| Formula | Space group | Case | Functional | Remark | Result | experimental value |
|---|---|---|---|---|---|---|
| TaNbS2Se2 | - | sheet, +2% uniaxial strain along a shortest lattice vector | r2SCAN | - | average DOS within approximately ±0.2 eV of the Fermi level 0.484 states/eV per atom | - |
| trigonal GST147 | - | +2.4% biaxial strain in the (0001) plane | rVV10 | without LO-TO splitting | top zone-centre optical mode 150 1/cm | - |
| Mg<sub>2</sub>GeSiO<sub>6</sub> | Cc | +1.5% shear strain between [100] and [010] | HSEsol | - | calculated min. direct gap 5.513 eV | - |
| ZrHf<sub>2</sub>O<sub>6</sub> | Immm | - | HSE06 | - | calculated min. direct gap 5.190 eV | - |
| CuNiZr | P-62m | +0.75% uniaxial strain along [1-100] | PBE | - | unit-cell parameter a 6.801 Å; lattice parameter c 3.417 Å; density 7.801 g/cm^3; mean nearest-neighbor separation 2.549 Å; minimum distance from Zr to its nearest neighbors 2.682 Å; longest Zr–neighbour distance in the first coordination sphere 2.936 Å | - |
| rh-indium sesquioxide | - | +2.4% biaxial strain in the (0001) plane | PET-OMAD-S+D3(BJ) (machine-learned potential) | - | average volume per atom 13 Å3/atom | unstrained In2O3 (R-3c): volume = 12.61 Å³/atom (diffraction) |
| enargite Cu<sub>3</sub>AsS<sub>4</sub> | - | - | PBEsol | - | unit-cell parameter a 7.333 Å; b 6.363 Å; lattice parameter c 6.088 Å; density 4.605 g/cm^3; mean nearest-neighbor separation 2.248 Å; minimum distance from Cu to its nearest neighbors 2.244 Å | a = 7.426, b = 6.452, c = 6.163 Å (diffraction, on the paper's own axes), density = 4.4 g/cm³ (enargite, specific gravity) |
| cubic SrTiO3 | Pm-3m | at 7.5 GPa | rigid-ion Morse (force field) | - | average volume per atom 12 Å3/atom | SrTiO3 (Pm-3m) at ambient pressure: volume = 11.85 Å³/atom (diffraction) |
| ThCr2Si2-type Co<sub>2</sub>LaSi<sub>2</sub> | - | - | PBE | - | average DOS within approximately ±0.2 eV of the Fermi level 0.771 states/eV per atom | - |
| AlScLa<sub>2</sub>O<sub>6</sub> | P2<sub>1</sub>/c | - | PBEsol | doubtful | m<sub>h</sub>* (harmonic average over directions) 1.398 mₑ | - |
| AlAs | Pa-3 | - | MACE-MPA-0 (machine-learned potential) | - | average volume per atom 22 Å3/atom | AlAs (F-43m): volume = 22.67 Å³/atom (diffraction) |
| Sn<sub>3</sub>Ge<sub>5</sub> | Pm | +1% biaxial strain in the (001) plane | RPBE | - | average DOS within approximately ±0.2 eV of the Fermi level 0.142 states/eV per atom; E(ε) − E(0) 1.636 meV per atom; mean in-plane stress σ<sub>∥</sub> (positive = tensile) 0.878 GPa | - |
| Nb<sub>3</sub>TaAsP<sub>3</sub> | Cm | +3% biaxial strain in the (001) plane, other dimensions held | PBEsol | doubtful | average DOS within approximately ±0.2 eV of the Fermi level 0.157 states/eV per atom | - |
| NiAs-type molybdenum mononitride | P6<sub>3</sub>/mmc | -1.5% biaxial strain in the (11-20) plane | PBE | - | average volume per atom 10 Å3/atom | unstrained MoN (P63mc): volume = 10.01 Å³/atom (diffraction) |
| In<sub>2</sub>PAs | P-4m2 | +0.5% biaxial strain in the (001) plane | PBE+D3(BJ) | - | E(ε) − E(0) 0.307 meV per atom; mean in-plane stress σ<sub>∥</sub> (positive = tensile) 0.385 GPa | - |
| W<sub>2</sub>ZnCdO<sub>8</sub> | P2 | -3% biaxial strain in the (010) plane | PBEsol | - | unit-cell parameter a 4.693 Å; b 6.073 Å; lattice parameter c 4.854 Å; density 8.085 g/cm^3; mean nearest-neighbor separation 1.881 Å; minimum distance from Zn to its nearest neighbors 2.011 Å | - |
| Zn<sub>3</sub>Cd<sub>3</sub>S<sub>5</sub>Se | P3m1 | - | Stillinger-Weber (force field) | - | lowest zone-center optical phonon frequency (negative if imaginary) 39.91 1/cm | - |
| CuF<sub>2</sub> (cupric fluoride) | Pbca | - | rVV10 | not the ground state | density 5.001 g/cm^3; mean nearest-neighbor separation 1.941 Å; unit-cell parameter a 4.733 Å; b 5.095 Å; lattice parameter c 5.592 Å; mean distance d<sub>avg</sub> of the 4 nearest atoms from the Cu site 1.946 Å | CuF2 (P21/c): density = 4.85 g/cm³ |
| HfZr3Si4 | Pm | +2.4% shear strain between [100] and [010] | PBEsol | - | mean nearest-neighbor separation 2.563 Å; minimum distance from Zr to its nearest neighbors 2.698 Å; longest Zr–neighbour distance in the first coordination sphere 2.900 Å | - |
| Sn2OF2 | C2/m | -1% biaxial strain in the (001) plane | r²SCAN+rVV10 | - | electron effective mass 0.56 mₑ | - |
| Li2O | Fm-3m | - | SevenNet-l3i5 (machine-learned potential) | - | lowest zone-center optical phonon frequency (negative if imaginary) 369.3 1/cm | - |
| TiFeO3 | R3c | -1% biaxial strain in the (0001) plane | PBE | - | perpendicular strain ε<sub>⊥</sub> along the (0001) normal 1.074 % | - |
| Cs<sub>3</sub>Bi (caesium bismuthide) | Fm-3m | on the lattice of Cs3Sb | PBE | - | electron effective mass 0.12 mₑ | - |
| PbSnGe<sub>2</sub> | R3m | - | PBE | - | formation enthalpy 0.2 eV/atom | - |
| Co3Pt2Si10 | I4/mmm | -0.5% biaxial strain in the (100) plane | PET-OMat-S (machine-learned potential) | - | average volume per atom 14 Å3/atom | - |
| MnP-type nickel monosilicide | Pnma | - | PBE | - | density 5.896 g/cm^3; mean nearest-neighbor separation 2.288 Å; unit-cell parameter a 5.197 Å; b 3.341 Å; lattice parameter c 5.631 Å; closest interatomic contact involving nickel 2.288 Å | density = 5.927 g/cm³ (X-ray), a = 5.18, b = 3.34, c = 5.62 Å (diffraction, on the paper's own axes) |
| Zr<sub>2</sub>SiN<sub>4</sub> | Pm | - | PBEsol | doubtful | m<sub>h</sub>* (harmonic average over directions) 1.655 mₑ | - |
| Au3AsSe3 | R3c | - | SevenNet-l3i5+D3(BJ) (machine-learned potential) | - | G<sub>VRH</sub> 12.48 GPa; polycrystalline Young's modulus (Hill) 33.79 GPa; second-order elastic constant C<sub>11</sub> 53.14 GPa; second-order elastic constant C<sub>12</sub> 29.68 GPa; second-order elastic constant C<sub>13</sub> 33.27 GPa; second-order elastic constant C<sub>33</sub> 47.01 GPa | - |
| PbSe (lead(II) selenide) | - | 2D form, +1% biaxial strain in its plane | PBEsol | - | EA 3.4 eV | - |
| In<sub>4</sub>PO<sub>4</sub>I | C2/m | +3% uniaxial strain along [100], other dimensions held | r2SCAN | - | E(ε) − E(0) 5.503 meV per atom; uniaxial stress σ (positive in tension) 2.931 GPa | - |
| NiPtRh<sub>2</sub> | P3m1 | - | PBEsol | doubtful | magnetic moment 0.3 μ_B/atom | - |
| GeSn<sub>2</sub>S<sub>3</sub>Se<sub>3</sub> | Cm | - | rev-vdW-DF2 | doubtful | m<sub>h</sub>* (harmonic average over directions) 0.597 mₑ | - |